C12H18 (P-1): calculated and measured properties

Volume: experiment: 8.17 Å³/atom (154 K, diffraction) | calculated: r2SCAN+rVV10 7.56 Å³/atom